DFT results

| Formula | Space group | System | Functional | Calculated min. direct gap [eV] | experimental value |
|---|---|---|---|---|---|
| β-HGaO2 | Pmn21 | -1% biaxial strain in the (001) plane | HSE06@PBE | 5.288 | HGaO2 (Pnma): band gap 4.9 eV (nanostructure, UV-vis absorption) |
| O5 Ta2 | Pbam, no. 55 | - | HSE06 hybrid DFT | 4.367 | O5 Ta2 (Amm2): band gap 4.0 eV (powder, diffuse reflectance) |
| Li7TaO6 | R3 | +0.5% biaxial strain in the (0001) plane | HSE06@PBE | 6.520 | - |
| Cd1 O6 Si2 Zn1 | R3, no. 146 | -3% uniaxial strain along [1-100] | AM05 | 3.159 | - |
| Fe1 Rb1 Te2 | C2/c, no. 15 | -0.75% biaxial strain in the (100) plane | r2SCAN meta-GGA | 0.898 | - |
| Mo1 O4 W1 | P-6m2, no. 187 | -3% biaxial strain in the (0001) plane | PBE+D3(BJ) | 1.496 | - |
| HfSi2N4 | Imma | - | PBE0 | 2.551 | - |
| Ba2TiSnO6 | P4/mmm | - | mBJ | 3.571 | - |